Crystal, Space group, Case, Functional, Remark, Result, experiment
NbW₂S₅Se, -, "nanosheet, uniaxially strained by +3% along a shortest lattice vector", GGA-PBE, -, "density of states within about 0.2 eV of the Fermi level 0.327 states/eV per atom; energy relative to the unstrained cell 9.472 meV/atom; uniaxial stress, positive in tension 3.222 N/m", -
VCr₃Si₄, "R3, #146", +2.4% biaxial strain parallel to (0001), r²SCAN, -, density of states within about 0.2 eV of the Fermi level 0.851 states/eV per atom, -
Sn₂SiGe₃, "Imm2, #44", +0.5% biaxial strain parallel to (001), DFT-LDA, -, "density of states within about 0.2 eV of the Fermi level 0.031 states/eV per atom; energy relative to the unstrained cell 0.443 meV/atom; mean in-plane stress, positive in tension 0.564 GPa", -
TaNb, "P4/nmm, #129", -3% biaxial strain parallel to (001), GGA-PBE, -, "density of states within about 0.2 eV of the Fermi level 1.401 states/eV per atom; energy relative to the unstrained cell 24.84 meV/atom; mean in-plane stress, positive in tension -7.707 GPa", -
FeTi₂S₄, "C2/m, #12", -, GGA-PBE, -, density of states within about 0.2 eV of the Fermi level 0.550 states/eV per atom, -
MnFeCo₄Ni₂, "P3m1, #156", +1% biaxial strain parallel to (0001), WC, -, density of states within about 0.2 eV of the Fermi level 1.116 states/eV per atom; spin polarisation near the Fermi level -32.26 %; largest spin moment on one atom 2.446 μB, -
CaBi₂Pb, "P4/mmm, #123", -, GGA-PBEsol, -, density of states within about 0.2 eV of the Fermi level 0.598 states/eV per atom; mean Fermi velocity 6.818 10⁵ m/s, -
Heusler AlTaRu₂, "Fm3̄m, #225", -, GGA-PBEsol, -, density of states within about 0.2 eV of the Fermi level 0.035 states/eV per atom, -
NbWS4, P-6m2, -, GFN1-xTB (tight binding), -, density of states within about 0.2 eV of the Fermi level 0.740 states/eV per atom, -
LaCrGe₃, "P6₃/mmc, #194", -3% biaxial strain parallel to (0001), GGA-PBEsol, -, "density of states within about 0.2 eV of the Fermi level 0.375 states/eV per atom; spin polarisation near the Fermi level -63.47 %; largest spin moment on one atom 1.330 μB; energy relative to the unstrained cell 30.83 meV/atom; mean in-plane stress, positive in tension -9.355 GPa", "unstrained LaCrGe3 (hexagonal BaNiO3-type, P63/mmc): ordered moment = 1.25 μB (for Cr)"
PtCu₃, "Pm3̄m, #221", -, GGA-PBE, -, density of states within about 0.2 eV of the Fermi level 0.435 states/eV per atom; shear modulus (Hill average) 56.08 GPa; Young's modulus (Hill average) 151.4 GPa; elastic constant C11 210.2 GPa; elastic constant C12 147.9 GPa; elastic constant C44 83.02 GPa, -
Nb₃Au, "Pm3̄n, #223", uniaxial strain ∥ [111]: -3%, WC, "doubtful: the average over energy may be far from the value at the Fermi level itself, and can even change the other way", density of states within about 0.2 eV of the Fermi level 1.419 states/eV per atom, -
Pt₄Ge₃Si₃, "P6̄m2, #187", uniaxial strain ∥ [112̄0]: +1%, r²SCAN, -, "density of states within about 0.2 eV of the Fermi level 0.319 states/eV per atom; energy relative to the unstrained cell 0.361 meV/atom; uniaxial stress, positive in tension 0.806 GPa", -
Sn₃Ge₄C, "P3m1, #156", -, revPBE, doubtful, density of states within about 0.2 eV of the Fermi level 0.120 states/eV per atom, -
In₃GaBi₄, "Cm, #8", -, GGA-PBE, doubtful, density of states within about 0.2 eV of the Fermi level 0.106 states/eV per atom, -
TaWMoP₃, "Amm2, #38", -, r²SCAN, -, density of states within about 0.2 eV of the Fermi level 0.412 states/eV per atom, -